First-principles data

Compound & Symmetry & Functional & Energy of formation [eV per atom] & measured \\
\hline
hauerite (MnS2) & Pa-3 & BLYP & -0.36 & formation enthalpy -0.7732 eV/atom (hauerite, 298 K) \\
scheelite-type BaMoO4 & I41/a & revPBE+D3 & -2.50 & formation enthalpy -368.5 kcal/mol, or -2.663 eV/atom (298 K) \\
LaSbS$_{2}$Br$_{2}$ & P2$_{1}$/c, monoclinic & r²SCAN+D3 & -1.53 & - \\
wurtz-stannite AgCd$_{2}$GaS$_{4}$ & - & rVV10 & -0.59 & - \\
La$_{2}$O$_{2}$Te & I4/mmm, tetragonal & r²SCANh & -3.35 & - \\
ScAu$_{2}$ & I4/mmm, tetragonal & RPBE & -0.81 & formation enthalpy -250.2 kJ/mol (high-temperature direct synthesis calorimetry) \\
Pb$_{4}$Ga$_{4}$GeS$_{12}$ & P-42$_{1}$c, tetragonal & MS2 & -0.63 & - \\
HoCoO3 & Pnma & revPBE+D3 & -2.30 & - \\
OsO$_{4}$ & C2/c, monoclinic & RPBE & -1.04 & formation enthalpy -94.2 kcal/mol, or -0.817 eV/atom (yellow, 298 K) \\
CoCO$_{3}$ & R-3c, rhombohedral & DFT-HSE06 & -1.53 & formation enthalpy -716 kJ/mol (hexagonal) \\
Na3MoO4Cl & P4/nmm & HSE06+D3 & -2.08 & - \\
V$_{4}$O$_{7}$ & P-1, triclinic & LAK & -2.73 & formation enthalpy -2692 kJ/mol (powder, 298.15 K, combustion calorimetry) \\
orthorhombic ZnSb & Pbca, orthorhombic & r²SCAN+D4 & -0.06 & formation enthalpy -15.8 kJ/mol (at 298 K, by drop solution calorimetry) \\
α-TeO$_{2}$ & P4$_{1}$2$_{1}$2, tetragonal & RPBE & -0.83 & formation enthalpy -77.69 kcal/mol (298 K) \\
chalcopyrite AgGaTe$_{2}$ & - & SCAN & -0.27 & formation enthalpy -140.2 kJ/mol \\
HfAg & P4/nmm & SCAN & -0.14 & - \\
L12 YPd$_{3}$ & Pm-3m, cubic & r²SCAN+D3 & -0.89 & formation enthalpy -316 kJ/mol (direct synthesis calorimetry) \\
Pb3Bi2S6 & Cmcm & rev-vdW-DF2 & -0.51 & - \\
Bi$_{4}$Ge$_{3}$O$_{12}$ & I-43d, cubic & B3LYP & -1.53 & - \\
HfAu$_{2}$ & I4/mmm, tetragonal & revPBE & -0.55 & - \\
LuMnO3 & P63cm & DFT (LDA) & -2.89 & - \\
V$_{2}$AlC MAX phase & P6$_{3}$/mmc, hexagonal & DFT-PBE & -0.53 & formation enthalpy -188 kJ/mol, or -0.488 eV per atom (give or take 0.037, at 298 K, from a reaction's equilibrium temperature) \\
Ni31Si12 & P321 & MS2 & -0.38 & formation enthalpy -0.4459 eV/atom \\
BaCu$_{2}$GeS$_{4}$ & P3$_{1}$21, trigonal & SCAN & -0.96 & - \\
Ba$_{2}$BiInS$_{5}$ & Cmc2$_{1}$, orthorhombic & DFT-r2SCAN & -1.49 & - \\
ZrIrSn & P-62c, hexagonal & PBE0 & -0.96 & - \\
BaSrTi$_{2}$O$_{6}$ & Fm-3m, cubic & DFT-PBEsol & -3.24 & - \\
NaV$_{2}$O$_{4}$ & C2/c, monoclinic & DFT-PBE & -2.24 & - \\
LaTe$_{3}$ & Cmcm, orthorhombic & HSE06+D3 & -1.28 & - \\
WCl$_{4}$ & C2/m, monoclinic & DFT-HSE06 & -0.90 & formation enthalpy -443.1 kJ/mol (298 K) \\
Lu2O3 & Ia-3 & SCAN & -3.84 & formation enthalpy -1878.2 kJ/mol (cubic, 298 K) \\
YbP & Fm-3m & r²SCAN, corrected for spin-orbit coupling & -1.51 & - \\